In the lab, GeO2 (P3221) shows a highest zone-centre phonon of 960 cm⁻¹ (Raman). We ran DFT (PBEsol) on α-quartz GeO₂ [P3₂21, #154] (remark: without LO-TO splitting) and found that its highest zone-center phonon frequency is 903 cm⁻¹. When AgCl (Fm-3m) is measured, the highest zone-centre phonon is 119 cm⁻¹ (25 K, far-infrared reflection). We ran PBE+D3(BJ) on B1 AgCl (remark: without LO-TO splitting) and found that its highest zone-center phonon frequency is 117 cm⁻¹. When unstrained SiC (3-layer polytype, F-43m) is measured, the highest zone-centre phonon is 795 cm⁻¹ (Raman). When 2H-SiC [P63mc] (+2.4% uniaxial strain along [1-100], other dimensions held) is calculated with DFT (PBEsol) (remark: without LO-TO splitting), the highest zone-center phonon frequency is 812 cm⁻¹. When wurtzite CdSe [P63mc] (on the lattice of CdS) is calculated with Stillinger-Weber (force field) (remark: without LO-TO splitting), the highest zone-center phonon frequency is 285 cm⁻¹. When the zirconium tungsten oxide ZrWO₅ [Pm, #6] is calculated with PET-OMat-S (machine-learned potential) (remark: without LO-TO splitting), the highest zone-center phonon frequency is 848 cm⁻¹. When SnCO4 [C2] is calculated with MACE-MPA-0+D3(BJ) (machine-learned potential) (remark: without LO-TO splitting), the highest zone-center phonon frequency is 1587 cm⁻¹. When HgZnS2 [R3m] is calculated with Stillinger-Weber (force field) (remark: without LO-TO splitting), the highest zone-center phonon frequency is 450 cm⁻¹. When GeMgN₂ [R3m, #160] is calculated with PBE+D3 (remark: without LO-TO splitting), the highest zone-center phonon frequency is 785 cm⁻¹. When Heusler Ag₂InLi is calculated with r2SCAN meta-GGA (remark: without LO-TO splitting), the highest zone-center phonon frequency is 294 cm⁻¹. When the sodium indium fluoride Na₃InF₆ [Fm3̄m, #225] (at 5 GPa) is calculated with DFT-LDA (remark: without LO-TO splitting), the highest zone-center phonon frequency is 628 cm⁻¹. We ran PBE+D3(BJ) on the lead tin oxide PbSnO₂ [P4/nmm, #129] (remark: without LO-TO splitting) and found that its highest zone-center phonon frequency is 482 cm⁻¹. Experiment gives ScN (Fm-3m) a highest zone-centre phonon of 340.7 cm⁻¹ (film, spectroscopic ellipsometry). We ran DFT (PBEsol) on the scandium nitride ScN [Fm3̄m, #225] (remark: without LO-TO splitting) and found that its highest zone-center phonon frequency is 305 cm⁻¹.